First-principles data

Calculations on Ag_{Mg} in lead magnesium selenide (PbMgSe2) in R-3m (1 out of 7) with DFT (PBEsol) yield a computed widest gap in the density of states around E_F of 0.714 eV and a computed E_LUMO − E_HOMO of 0.000 eV. With SevenNet-l3i5+D3(BJ) (machine-learned potential), we obtain for sodium bismuth oxide (NaBiO3) in R-3c an average volume per atom of 14 Å^3/atom. Measurements on NaBiO3 (R-3) find a volume of 14.31 Å³/atom (diffraction). Calculations on the (110) face of CaBrCl in P2/m (3.5 Å thick film) with DFT-LDA (remark: doubtful: it includes the strain energy of another functional's geometry) yield an E_surf of 0.4 J/m². With PBE+D3(BJ), we obtain for Sc_{W} (site 1 of 3) in W3TaS4Se4 in P3m1 (1 out of 9) an a-axis length of 3.283 Å, a lattice parameter c of 24.75 Å, a mean distance between the dopant and its 6 nearest neighbours of 2.612 Å and a volume change per atom of 1.609 %. Calculations on neutral v_{N} (site 1 of 4) in scandium indium nitride (Sc5InN6) in P2/m (24-atom simulation cell) with DFT (PBEsol) yield a computed widest gap in the density of states around E_F of 0.328 eV and a computed E_LUMO − E_HOMO of 0.000 eV. Calculations on Bi_{Zn} (site 2 of 4) in Zn3S2Se in R3 (1 out of 12) with PBEsol+D3 yield a computed widest gap in the density of states around E_F of 1.824 eV and a computed E_LUMO − E_HOMO of 0.000 eV. With DFT (PBEsol), we obtain for the (110) surface of beta-Sn in I41/amd (10.3 Å film) an E_surf of 0.6 J/m². In experiments on Sn (I41/amd), the mean surface energy is 0.68 J/m² (polycrystal). Calculations on a neutral Nb vacancy (site 1 of 3) in NbSiC2 in P3m1 (48-atom cell, from the pure elements) with DFT (PBEsol) yield an E_f of 4.5 eV. Calculations on a slab model of the (110) surface of beryllium aluminum boride (BeAlB) (approx. thickness 9 Å, Mg instead of the outermost Al) with DFT (PBEsol) (remark: doubtful) yield an electronic density of states near the Fermi level (within about 0.2 eV) of 0.282 states/eV per atom. Calculations on the (11-20) surface of AgAl in P-6m2 (8.8 Å film) with r2SCAN meta-GGA (remark: doubtful) yield an electronic density of states near the Fermi level (within about 0.2 eV) of 0.396 states/eV per atom. Calculations on Sb substituting for Si in CrSiTe3 in R-3 (1 in 6) with rev-vdW-DF2 (remark: doubtful: the moment doesn't fit the electron count, so bands are partly filled on this k-mesh) yield a net spin magnetisation per cell of 17.87 μB and a highest spin magnetic moment among all atomic sites of 3.044 μB. With PET-OMat-S (machine-learned potential), we obtain for the (10-10) face of Cu-Ti-Sn compound CuTiSn in P6_3mc (11.5 Å thick film) an E_surf of 1.4 J/m².